PET-OMat-S (machine-learned potential) gives the (0 0 1) surface plane of CaBi<sub>2</sub> (Cmcm, #63) (film thickness 4.5 Å) a surface energy of 0.42 J m⁻².
PBE gives alpha-Ti (P6<sub>3</sub>/mmc, #194) a density of states N(E) averaged over approximately E<sub>F</sub> ± 0.4 eV of 1.258 states/eV per atom, an isotropically averaged Drude plasma energy of 3.823 eV, a free-carrier plasma energy in the ab plane of 3.791 eV, a c-axis unscreened plasma energy of 3.887 eV, a direction-averaged resistivity scaling figure of merit (ρ<sub>0λ</sub>) of 11.71 10⁻¹⁶ Ω m² and a ρλ perpendicular to the c-axis of 12.67 10⁻¹⁶ Ω m². When it is measured, the plasma energy is 2.52 eV (Drude fit by eye to infrared optical constants).
PBE predicts that Ta2Nb2C3N (Cmm2) has a ΔH<sub>f</sub> of -0.47 eV/atom.
PBE predicts that the (0 0 1) surface plane of FeMoSi<sub>2</sub> (P2<sub>1</sub>, #4) (film thickness 14.0 Å) (remark: doubtful: it includes the strain energy of another functional's geometry) has a surface energy of 2.38 J m⁻².
HSE06@PBE gives the (100) surface of MgZn2S2Se (I-4m2) (4.0 Å film) a theoretical E<sub>gap</sub> of 3.69 eV.
PBE predicts that HfGeO<sub>4</sub> (I4<sub>1</sub>/a, #88) has a theoretical E<sub>gap</sub> of 4.30 eV.
PBE predicts that the (001) surface of MgO (Fm-3m) (8.5 Å film) has an average nearest-neighbour interatomic distance of 2.118 Å, a film thickness t from the outermost nuclear positions of 6.435 Å and a smallest interatomic separation of 2.108 Å.
r2SCAN+SOC gives neutral V<sub>W</sub> (site 1 of 2) in TaW<sub>2</sub>Mo<sub>2</sub>N<sub>5</sub> (P3m1, #156) (periodic cell with 40 atoms) a density of states N(E) averaged over approximately E<sub>F</sub> ± 0.4 eV of 0.380 states/eV per atom.